compound  symmetry  theory  result  measured
Au  Fm-3m  DFT (r2SCAN)  max. Γ phonon freq. (computed cell) 138.6 cm-1; ν (Hill average) 0.442; polycrystalline P-wave velocity 3.106 km/s; polycrystalline transverse sound velocity 1.001 km/s; θ_D^el 130.6 K  Poisson's ratio 0.42, longitudinal speed of sound 3.24 km/s (polycrystal, 295 K), transverse speed of sound 1200 m/s (293 K, hard-drawn), Debye temperature 162 K (fcc)
β-W-type Nb3In  -  PET-MAD-S 1.6 (machine-learned potential)  max. Γ phonon freq. (computed cell) 201.8 cm-1  -
NaLi3H4  No. 221  r2SCAN+D3(BJ)-ATM  max. Γ phonon freq. (computed cell) 1193 cm-1; ΔH_mix relative to NaH (Fm-3m) and LiH (Fm-3m) 57.93 meV atom⁻¹  -
CuAu-ordered AlGaAs2  -  DFT-PBE  max. Γ phonon freq. (computed cell) 358.0 cm-1; ΔH_mix relative to AlAs (F-43m) and GaAs (F-43m) 3.633 meV atom⁻¹  -